DFT results

| Crystal | Symmetry | Case | Theory | Calculated band gap [eV] | experiment |
|---|---|---|---|---|---|
| 2H-SiC | - | +2.4% uniaxial strain along [1-100] | HSE03 | 2.95 | unstrained SiC (2H, P63mc): band gap 3.33 eV (indirect, exciton gap) |
| Cd2 Te3 Zn1 | P3m1 | +0.5% biaxial strain in the (0001) plane | B3LYP | 1.72 | - |
| Cl1 O1 Tl3 | C2/m | - | r2SCAN+rVV10 | 0.42 | - |
| Ge3 S3 Se2 Te1 | P3m1 | - | optB88-vdW | 0.00 | - |
| N2 O1 Si2 | Cmc2₁ | -1.5% biaxial strain in the (010) plane | B3PW91 | 7.27 | - |
| Ba3 La4 O9 | R3 | - | MGGAC | 3.57 | - |
| Al3 Ga1 N4 | C2/m | at 12 GPa | WC | 3.50 | Al0.75Ga0.25N (alloy, wurtzite, P63mc): band gap 5.25 eV (film, 300 K, deep-UV photoluminescence) |
| As2 Ga1 In3 N2 | Cm | -1% biaxial strain in the (010) plane | HSE | 0.00 | - |
| Cu2 Si1 Sr1 | P6₃/mmc | - | r2SCAN+SOC | 0.00 | - |
| Al2 In1 N1 P2 | P3m1 | - | HISS | 1.24 | - |
| Co3 Ge1 Ir1 Si3 | R3 | - | GGA-PBEsol | 0.00 | - |
| Ag4 Al1 In1 Pt2 | P6̄m2 | - | SG4 | 0.00 | - |